{"compound": "CdZnTe2", "space_group": "P3m1", "method": "PBE+D3(BJ)", "computed smallest direct gap [eV]": 0.853}
{"compound": "NaCl-type RbH", "system": "ε_biax = +1.5% in the (001) plane, all other strains zero", "method": "PBE", "computed band gap [eV]": 2.93, "experiment": "unstrained RbH (Fm-3m): band gap = 4.91 eV (powder, optical transmission)"}
{"compound": "HfZrN2", "space_group": "P-3m1", "system": "P-3m1 order with 12% unlike pairs", "method": "WC", "computed band gap [eV]": 0.00}
{"compound": "ScAlBN3", "space_group": "Cmcm", "system": "on the lattice of GaAlBN3", "method": "r2SCAN+rVV10", "mean electron mass [electron masses]": 0.63}
{"compound": "MnInCoO4", "space_group": "C2/c, monoclinic", "method": "r2SCAN", "largest spin moment on one atom [μB]": 3.810}
{"compound": "PaYO4", "space_group": "I4_1/amd, tetragonal", "system": "(001)-plane biaxial strain: +1.5%", "method": "r2SCAN+D3(BJ)", "volume [Å³ per atom]": 13.1}
{"compound": "GeScSbSe4", "space_group": "I-4m2, tetragonal", "system": "-2.4% uniaxial deformation along [001]", "method": "PBEsol", "volume [Å³ per atom]": 23.6}
{"compound": "Be3B2O6", "space_group": "P4_2/mnm, tetragonal", "system": "-3% uniaxial deformation along [100]", "method": "PBEsol", "lattice constant c [Å]": 8.078, "density [g/cm³]": 3.198, "mean distance to the nearest neighbour [Å]": 1.526, "shortest distance from O to its first shell of neighbours [Å]": 1.454, "longest distance from O to its first shell of neighbours [Å]": 1.479, "mean transverse strain [%]": 0.946}
{"compound": "Ge4S3SeTe4", "space_group": "P3m1, trigonal", "method": "rev-vdW-DF2", "density [g/cm³]": 5.586, "mean distance to the nearest neighbour [Å]": 2.668, "lattice constant a [Å]": 3.524, "lattice constant c [Å]": 26.98, "mean distance from the Ge site to its 6 nearest neighbours [Å]": 2.772}
{"compound": "InS", "space_group": "Pnnm, orthorhombic", "method": "TPSS", "remark": "doubtful: it relaxed to a cell whose proportions differ from the given one's by over 8%", "computed band gap [eV]": 0.94, "experiment": "band gap = 2.07 eV (β, orthorhombic, indirect)"}
{"compound": "Sb2Se2Te", "system": "atomically thin sheet", "method": "PBE", "ionization potential [eV]": 5.53}
{"compound": "ZrHfSiO6", "space_group": "P3m1, trigonal", "method": "MACE-MPA-0 (machine-learned potential)", "lowest optical phonon at the zone centre (negative if imaginary) [cm⁻¹]": -280.5}
{"compound": "hcp Hf", "space_group": "P63/mmc", "system": "at 4.5 GPa", "method": "CHGNet 0.3.0 (machine-learned potential)", "volume [Å³ per atom]": 21.4, "experiment": "Hf (P63/mmc) at ambient pressure: volume = 22.38 Å³/atom (diffraction)"}
{"compound": "NbTaLi2O6", "space_group": "R-3, rhombohedral", "system": "at 2 GPa", "method": "HSE06@PBE", "computed band gap [eV]": 4.77}
{"compound": "CuCo", "space_group": "P4/nmm, tetragonal", "method": "PET-OMat-S (machine-learned potential)", "elastic constant C44 [GPa]": 101.9, "Poisson's ratio (Hill average)": 0.315, "longitudinal speed of sound in a polycrystal [km/s]": 5.316, "transverse speed of sound in a polycrystal [km/s]": 2.761, "elastic Debye temperature [K]": 409.5}
{"compound": "TiSTe", "system": "atomically thin sheet, isotropic in-plane strain of +1%", "method": "r2SCAN", "computed band gap [eV]": 0.00}
{"compound": "willemite-II Si3N4", "system": "(001)-plane biaxial strain: -1.5%", "method": "GFN1-xTB (tight binding)", "energy relative to the unstrained cell [meV/atom]": 4.404, "mean in-plane stress, positive in tension [GPa]": -4.522}
{"compound": "YC2", "space_group": "P6/mmm", "method": "rSCAN", "volume [Å³ per atom]": 10.8, "experiment": "YC2 (I4/mmm): volume = 13.95 Å³/atom (diffraction)"}
{"compound": "Mo3Te", "space_group": "Fm-3m, cubic", "method": "LDA", "remark": "doubtful", "mean Fermi velocity [10⁵ m/s]": 2.703}
{"compound": "NiCoMn2Sb2", "space_group": "R3m, rhombohedral", "system": "(11-20)-plane biaxial strain: -1.6%", "method": "PBE", "net moment [μB per atom]": 1.17}
{"compound": "InGaSe2", "space_group": "R3m", "method": "PBE+D3(BJ)", "elastic constant C13 [GPa]": 11.94, "elastic constant C33 [GPa]": 35.99, "elastic constant C44 [GPa]": 11.23}
{"compound": "Si2GeSn", "space_group": "P3m1, trigonal", "system": "ε_biax = +2.4% in the (11-20) plane, all other strains zero", "method": "RPBE", "density of states within about 0.2 eV of the Fermi level [states/eV per atom]": 0.195}
{"compound": "FeAgCs2F6", "space_group": "P-3m1, trigonal", "method": "PBE+U", "volume [Å³ per atom]": 18.9}
{"compound": "Li2CuSb", "space_group": "Fm-3m, cubic", "method": "PBEsol", "volume [Å³ per atom]": 15.3}